Pb₂S₃Sn in Immm, +3% biaxial strain in the (001) plane / PBE / atomic volume 27.6 A^3/atom
O₆PbSrTa₂ in Fm3̄m / SevenNet-l3i5 (machine-learned potential) / atomic volume 13.6 A^3/atom
ordered Si₀.₅Ge₀.₅ in P6̄m2 / r2SCAN / atomic volume 21.3 A^3/atom
ordered PtGe₀.₂₅Si₀.₇₅ in Pm / PET-OMat-S (machine-learned potential) / atomic volume 15.7 A^3/atom
S₄SnW in Pmma, -0.5% uniaxial strain along [010] / PBE+D3(BJ) / atomic volume 19.9 A^3/atom
Zn3Cd4SeTe6 in Cm / PET-MAD-S 1.6 (machine-learned potential) / atomic volume 31.3 A^3/atom
O₄TiV in Cmmm, +0.5% biaxial strain in the (010) plane / PET-OMat-S (machine-learned potential) / atomic volume 10.6 A^3/atom
GeTiO4 in Cmmm / PBE / atomic volume 10.3 A^3/atom
InTl in R3̄m / PBE / atomic volume 29.2 A^3/atom
HgSTe₄ in Pmmn, at 3 GPa / PET-MAD-S 1.6 (machine-learned potential) / atomic volume 27.6 A^3/atom
BiPTe in P3m1 / vdW-DF-cx / atomic volume 28.1 A^3/atom
IIn in Cmcm, -0.8% uniaxial strain along [010] / r2SCAN / atomic volume 37.7 A^3/atom [lab value: unstrained IIn (Cmcm): volume = 37.20 Å³/atom (diffraction)]
Ba₂O₉SrTi₃ in Cm / PBE+U (remark: doubtful) / atomic volume 12.9 A^3/atom
GaInN₅Sc₃ in Cm, -2.4% biaxial strain in the (001) plane / PET-OMat-S (machine-learned potential) / atomic volume 11.3 A^3/atom
N₂TaV in P6̄, -0.75% uniaxial strain along [1-100] / PBE / atomic volume 10.5 A^3/atom
HfZn in Pm3̄m / optB88-vdW / atomic volume 18.0 A^3/atom
B2 AlNi in Pm3̄m, +0.75% biaxial strain in the (001) plane / PBEsol / atomic volume 11.8 A^3/atom [lab value: unstrained AlNi (Pm-3m): volume = 11.96 Å³/atom (diffraction)]
Ga₂Pb₂Te₅ in P3̄m1, -3% biaxial strain in the (11-20) plane / rev-vdW-DF2 / atomic volume 29.5 A^3/atom
BaAl2SnO6 in R32 / PBEsol / atomic volume 11.0 A^3/atom
o-HfO₂ in Pca2₁, at 5 GPa / r2SCAN / atomic volume 10.8 A^3/atom [lab value: HfO2 (P21/c) at ambient pressure: volume = 11.53 Å³/atom (diffraction)]
ScB5P6 in Amm2 / PBE+D3(BJ) / atomic volume 15.5 A^3/atom
CuS₂Zn in C2/m / PET-OMat-S (machine-learned potential) / atomic volume 17.1 A^3/atom
PdSb₂Sn in R3m / PBEsol / atomic volume 30.5 A^3/atom
C₃N₈Si₃ in R3 / PBE / atomic volume 9.1 A^3/atom